Cs2PbSnCl6 in P4/mmm by MACE-MPA-0 (machine-learned potential) → lowest optical phonon at the zone centre (negative if imaginary) -84.67 cm⁻¹
ScGe2SbTe5 in P3m1, -2% biaxial strain in the (0001) plane by rev-vdW-DF2 → lattice constant a 4.130 Å, lattice constant c 17.34 Å, density 6.161 g/cm³, mean distance to the nearest neighbour 2.911 Å, shortest distance from Sb to its first shell of neighbours 2.956 Å, longest distance from Sb to its first shell of neighbours 3.254 Å
GeSiO4 in P63, at 6 GPa by DFT (PBEsol) → mean electron effective mass 0.88 electron masses
RuNiSi4 in R-3m by SCAN (remark: doubtful: it includes the strain energy of another functional's geometry) → formation energy -0.34 eV per atom
MnFeF4 in P-4m2 by PBE+U → largest spin moment on one atom 4.680 μB
InGaSb2 in P3m1 by DFT (PBE) (remark: without LO-TO splitting) → highest zone-center phonon frequency 195 cm⁻¹
YSc5N6 in P2/m by LAK → calculated band gap 0.52 eV
B1 lead telluride by LAK → formation energy -0.50 eV per atom [measured: formation enthalpy = -70.7 kJ/mol (298 K)]
HfTaGe2Si2 in C2 by DFT (PBE) → volume 16.3 Å³ per atom
SnS2, sheet by DFT (PBEsol) → electron affinity 5.20 eV
GdSn3 in P4/mmm by DFT (PBEsol) → calculated band gap 0.00 eV
YSc2In2N5 in R-3m, +1.6% biaxial strain in the (0001) plane, other dimensions held by DFT (PBEsol) → calculated band gap 0.74 eV
Rb5AgTe3 in P-62m, at 1 GPa by GLLB-SC → calculated band gap 3.59 eV
Pt7Si4 in Imm2, at 2 GPa by DFT (PBEsol) → lattice constant a 3.725 Å, lattice constant b 11.95 Å, lattice constant c 7.114 Å, density 15.49 g/cm³, mean distance to the nearest neighbour 2.418 Å, shortest distance from Si to its first shell of neighbours 2.353 Å
Au3Pd4Sn2 in P-3m1 by DFT (PBEsol) → density 11.73 g/cm³, mean distance to the nearest neighbour 2.670 Å, lattice constant a 4.068 Å, lattice constant c 12.38 Å, mean distance from the Pd site to its first shell of neighbours 2.872 Å
Th3Si2 in P4/mbm, +1% biaxial strain in the (100) plane by r2SCAN meta-GGA → lowest optical phonon at the zone centre (negative if imaginary) 65.00 cm⁻¹
HfSi5N8 in I-4 by DFT (PBEsol) (remark: doubtful) → mean electron effective mass 0.82 electron masses
RbZn2BO3F2 in R32 by mBJ → mean electron effective mass 0.71 electron masses
Ga5AlP6 in P31m by DFT (PBEsol) → volume 20.1 Å³ per atom
boron phosphide in P-6m2 by DFT-LDA → volume 10.0 Å³ per atom [measured: BP (F-43m): volume = 11.68 Å³/atom (diffraction)]
cubic cobalt(II,III) oxide by PW91 → net magnetic moment 0.00 μB per atom
PdPtGe in Amm2, +1.8% shear strain between [010] and [001] by DFT (PBE) → calculated band gap 0.00 eV
B20 cobalt monosilicide, -1% biaxial strain in the (001) plane by GFN1-xTB (tight binding) → energy relative to the unstrained cell 2.534 meV/atom, mean in-plane stress, positive in tension -3.610 GPa
Cd4Zn4Te7Se in P3m1 by PET-OMat-S (machine-learned potential) → volume 32.1 Å³ per atom